compound  space group  system  theory  result  lab value
In2GaAlN4  Amm2, no. 38  -1% axial strain in the [100] direction  B3PW91  calculated lowest direct bandgap 2.173 eV; optical transition energy (median) 8.156 eV  -
beta-cristobalite silicon dioxide  I-42d, no. 122  under +2.25% shear between [100] and [001]  HSE06  calculated lowest direct bandgap 7.575 eV; strain energy 0.672 meV/atom; shearing stress (τ) 0.648 GPa  unstrained SiO2 (P42/mnm): optical gap 8.75 eV (single crystal, 290 K, optical absorption threshold)